Calculated properties

[r2SCAN+rVV10] Li3Hg3Sn (space group Cmmm): modulus of rigidity = 11 GPa, modulus of elasticity in tension = 30 GPa
[an optimally tuned hybrid (PBE-based, with a spin-orbit correction)] Ag₂InGaS₄ (space group I-4): theoretical optimally tuned hybrid-functional separation between the lowest direct gap and the fundamental gap = 0.00 eV
[r2SCAN] Ag₅In₂ (130) surface (space group Cccm): γ_surf = 0.79 J/m^2
[r2SCAN+DMFT at 600 K] FeNbTe₃ (space group P2₁/m), double counting: following, kelvin: 600: magnetic-ion character at the poorer band edge in DMFT, set to 0 if gapless or if a wide band determines the gap = 0.00 %
[r2SCAN] alpha-quartz GeO2 (space group P3121): crystallographic density D_x = 4.26 g/cm³, crystal binding energy relative to isolated atoms = 4.95 eV atom⁻¹ [experimental value: density 4.228 g/cm³ (α-quartz type, 298 K), cohesive energy 4.9094 eV per atom (hexagonal, 0 K)]
[r2SCAN+rVV10] Rb₂S₅ (space group P2₁2₁2₁): modulus of rigidity = 8 GPa, modulus of elasticity in tension = 21 GPa
[r2SCAN] ScZr2C2N (space group P-3m1), no spin: crystallographic density D_x = 5.79 g/cm³, crystal binding energy relative to isolated atoms = 7.14 eV atom⁻¹, DOS at the Fermi level = 0.089 per eV per atom
[r2SCAN+rVV10] CsTeF₅ (111) surface (space group Pbcm): γ_surf = 0.19 J/m^2
[RPA, on RPBE's structures] Ti₂Mo₂C₃ (0001) surface (space group R-3m), sites: 2: ΔE_ads of CO at the RPA level = -1.71 eV
[r2SCAN] HfZr2N4 (space group Pnma), (100) surface: γ_surf = 1.59 J/m^2
[r2SCAN] SrGeO₃ (001) surface (space group P-1): γ_surf = 0.45 J/m^2
[r2SCAN] MgTa₂N₃ (space group P6₃/mcm): ΔE_f = -1.40 eV atom⁻¹
[HSE06] BaMg₂Ga₂N₄ (space group P4/m): theoretical electronic band gap = 2.86 eV
[r2SCAN] Hf₄CN₃ (space group R-3m), Bᵢ (remark: with one N atom pushed out of its site): B binding energy (one added atom) = -2.89 eV, ΔV on adding one B atom = 14.0 Å³
[r2SCAN+rVV10] Cu3Sn4 (space group C2/m): mean atomic volume = 19.4 A^3/atom
[r2SCAN+rVV10] Sc₃InS (space group Pnma): K_0 = 78 GPa
[r2SCAN] Hf₂NbMn₃ (space group P6₃/mmc): mean atomic volume = 16.8 A^3/atom
[r2SCAN+rVV10] Ca₃₅TaN₁₂Te₁₈ (1-11) surface (space group P1): γ_surf = 0.80 J/m^2
[r2SCAN+rVV10] RuNbO₄ (010) surface (space group Cmmm): workfunction = 4.79 eV
[r2SCAN] Zr2CoNi (space group Amm2): elongation of the crystal's equilibrium form = 1.07, equilibrium morphology flatness = 1.06, Wulff-averaged surface energy = 1.86 J/m^2, nanoparticle formation energy (size 5 nm) = -0.091 eV atom⁻¹
[r2SCAN] K₃SnSe₃ (space group P2₁/c): mean atomic volume = 33.8 A^3/atom
[r2SCAN+U] beta-TeO₃, non-spin-polarized: mean atomic volume = 11.5 A^3/atom [experimental value: TeO3 (R-3c): volume 11.35 Å³/atom (diffraction)]
[r2SCAN] BaZn(CO₃)F₂ (space group P6₃/m): magnetic moment per atom = 0.00 Bohr magnetons per atom
[HSE06] SrZrTeO₆ (space group P312): theoretical electronic band gap = 4.58 eV